DFT results

Crystal; Space group; System; Functional; Remark; Result; measured
CuCNS; P63mc, no. 186; Zn substituting for Cu, 1 in 8; DFT-HSE06; -; "computed largest energy gap near the Fermi level 2.180 eV; computed ε(lowest unoccupied) − ε(highest occupied) 0.000 eV"; undoped CuCNS (P63mc): band gap = 3.6 eV
LaTaN2O; P21/m, no. 11; -; DFT-r2SCAN; -; "computed largest energy gap near the Fermi level 2.670 eV; computed ε(lowest unoccupied) − ε(highest occupied) 2.670 eV"; LaTaN2O (perovskite): optical gap = 2.0 eV (powder, 298 K, diffuse reflectance onset)
CuC2N3; Cmcm, no. 63; Sn substituting for Cu, 1 in 6; DD-r²SCANH; doubtful; "computed largest energy gap near the Fermi level 1.482 eV; M_tot per cell 0.500 μB; largest atomic spin magnetic moment 0.070 μB"; -
Ga3Al2B3P8; P222, no. 16; neutral O interstitial, 32-atom cell; DD-RSH-CAM; -; "computed largest energy gap near the Fermi level 1.720 eV; computed ε(lowest unoccupied) − ε(highest occupied) 1.720 eV"; -
MgZn2SeTe2; P3m1; neutral H interstitial, 24-atom cell; LAK; -; "computed largest energy gap near the Fermi level 1.593 eV; computed ε(lowest unoccupied) − ε(highest occupied) 0.000 eV"; -
ferroelectric LiTaO3; -; Si substituting for O, 1 in 24; r²SCAN+D3(BJ); -; "computed largest energy gap near the Fermi level 2.646 eV; computed ε(lowest unoccupied) − ε(highest occupied) 0.588 eV"; undoped LiTaO3 (R3c): band gap = 4.7 eV
NaCl-type GaN; -; -; evGW@r²SCAN; -; "computed largest energy gap near the Fermi level 2.014 eV; computed ε(lowest unoccupied) − ε(highest occupied) 2.014 eV"; GaN (wurtzite, P63mc): band gap = 3.42 eV
CdSnSCl2; Cmcm, no. 63; O substituting for Cl, 1 in 12; DFT-HSE06; -; "computed largest energy gap near the Fermi level 1.700 eV; computed ε(lowest unoccupied) − ε(highest occupied) 1.157 eV; M_tot per cell 1 μB; largest atomic spin magnetic moment 0.328 μB"; undoped CdSnSCl2 (orthorhombic): band gap = 2.87 eV
MoZnInF6; P312; neutral In interstitial, 27-atom cell; DFT-HSE06; -; "computed largest energy gap near the Fermi level 2.634 eV; largest atomic spin magnetic moment 1.980 μB"; -
ZnAl2GeN4; I-42m, no. 121; Bi substituting for Ge, 1 in 5; r²SCANh; -; "computed largest energy gap near the Fermi level 1.623 eV; computed ε(lowest unoccupied) − ε(highest occupied) 0.915 eV; M_tot per cell 1 μB; largest atomic spin magnetic moment 0.190 μB"; -
ZnO2; Pa-3, no. 205; -; DFT-r2SCAN; -; "computed largest energy gap near the Fermi level 2.916 eV; computed ε(lowest unoccupied) − ε(highest occupied) 2.916 eV"; ZnO2 (Pa-3): band gap = 4.5 eV (nanostructure, optical measurement)
Pb4S3Te; Pm; neutral Te-on-S antisite (site 1 of 3), 32-atom cell; PBE0; -; "computed largest energy gap near the Fermi level 1.347 eV; computed ε(lowest unoccupied) − ε(highest occupied) 1.347 eV"; -
Ga6P5As; P31m, no. 157; Sn substituting for P (site 2 of 2), 1 in 15; DFT-PBEsol; -; "computed largest energy gap near the Fermi level 0.718 eV; computed ε(lowest unoccupied) − ε(highest occupied) 0.000 eV"; -
Ta2NbVO10; Amm2, no. 38; -; DD-RSH-CAM; -; "computed largest energy gap near the Fermi level 4.717 eV; computed ε(lowest unoccupied) − ε(highest occupied) 4.717 eV"; -
Cu3NbS3Se; R3m; -; DFT-HSE06; -; "computed largest energy gap near the Fermi level 2.529 eV; computed ε(lowest unoccupied) − ε(highest occupied) 2.529 eV"; -
CsPbIrH6; P3m1, no. 156; -; TASK; -; "computed largest energy gap near the Fermi level 3.040 eV; computed ε(lowest unoccupied) − ε(highest occupied) 3.040 eV"; -
Pd2P2O7; C2/c, no. 15; Cu substituting for Pd (site 2 of 2), 1 in 8; HISS; -; "computed largest energy gap near the Fermi level 4.139 eV; computed ε(lowest unoccupied) − ε(highest occupied) 4.139 eV; M_tot per cell 1 μB; largest atomic spin magnetic moment 0.830 μB"; -
NaLiZnO2; P3m1, no. 156; Ca substituting for Na, 1 in 9; DFT-HSE06; -; "computed largest energy gap near the Fermi level 3.187 eV; computed ε(lowest unoccupied) − ε(highest occupied) 0.000 eV"; -
Pb6S3Se2Te; P-3m1; neutral Se vacancy, 36-atom cell; DFT-HSE06; -; "computed largest energy gap near the Fermi level 0.782 eV; computed ε(lowest unoccupied) − ε(highest occupied) 0.782 eV"; -
Bi4Ta2O11; P-1, no. 2; Ge substituting for Ta (site 2 of 2), 1 in 4; r²SCAN+D3(BJ); -; "computed largest energy gap near the Fermi level 2.632 eV; computed ε(lowest unoccupied) − ε(highest occupied) 0.269 eV"; -
Ge3Si2; I-4m2; -; DD-RSH-CAM+SOC; -; "computed largest energy gap near the Fermi level 0.808 eV; computed ε(lowest unoccupied) − ε(highest occupied) 0.808 eV"; Si0.4Ge0.6 (alloy, amorphous): optical gap = 1.41 eV (film, hydrogenated alloy)
In2Al2P3As; P3m1; Hg substituting for Al (next to 1 As and 3 P), 1 in 8; DFT-r2SCAN; -; "computed largest energy gap near the Fermi level 1.677 eV; computed ε(lowest unoccupied) − ε(highest occupied) 0.000 eV"; -
α-CaB2H8; Fddd, no. 70; neutral Li interstitial, 44-atom cell; vdW-DF-cx; -; "computed largest energy gap near the Fermi level 4.931 eV; computed ε(lowest unoccupied) − ε(highest occupied) 0.000 eV"; -
BaMo6Te6; P-6, no. 174; -; PBE0; doubtful: the k-mesh, or the interpolation on it, may be too coarse; "computed largest energy gap near the Fermi level 0.457 eV; computed ε(lowest unoccupied) − ε(highest occupied) 0.457 eV"; -
Ba2Ta2O7; C2/m; -; optPBE-vdW; -; "computed largest energy gap near the Fermi level 4.214 eV; computed ε(lowest unoccupied) − ε(highest occupied) 4.214 eV"; -
Rb2Ag2HfS4; C222; Cs substituting for Rb, 1 in 8; HISS; -; "computed largest energy gap near the Fermi level 3.229 eV; computed ε(lowest unoccupied) − ε(highest occupied) 3.229 eV"; -
BaSr8As6; R-3, no. 148; neutral Sr vacancy (12-fold site), 30-atom cell; DFT-HSE06; -; "computed largest energy gap near the Fermi level 1.196 eV; computed ε(lowest unoccupied) − ε(highest occupied) 0.000 eV"; -
GaAl4P4As; I-4, no. 82; Sb substituting for P, 1 in 16; DFT (LDA); -; "computed largest energy gap near the Fermi level 1.353 eV; computed ε(lowest unoccupied) − ε(highest occupied) 1.353 eV"; -
fergusonite LuNbO4; C2/c; Na substituting for Nb, 1 in 4; DFT-HSE06; -; "computed largest energy gap near the Fermi level 2.760 eV; computed ε(lowest unoccupied) − ε(highest occupied) 2.760 eV; M_tot per cell 4 μB; largest atomic spin magnetic moment 0.838 μB"; -
Y3TaO7; Cmcm; -; r²SCAN+rVV10; -; "computed largest energy gap near the Fermi level 4.055 eV; computed ε(lowest unoccupied) − ε(highest occupied) 4.055 eV"; -
Ta2O5; Pmmn; Sn substituting for Ta, 25% Sn; DFT-r2SCAN; -; "computed largest energy gap near the Fermi level 2.703 eV; computed ε(lowest unoccupied) − ε(highest occupied) 0.000 eV"; undoped Ta2O5 (phase not stated): band gap = 4.2 eV (300 K)
Cs4AuHCl2; P2/m, no. 10; -; DFT-HSE06; -; "computed largest energy gap near the Fermi level 3.264 eV; computed ε(lowest unoccupied) − ε(highest occupied) 3.264 eV"; -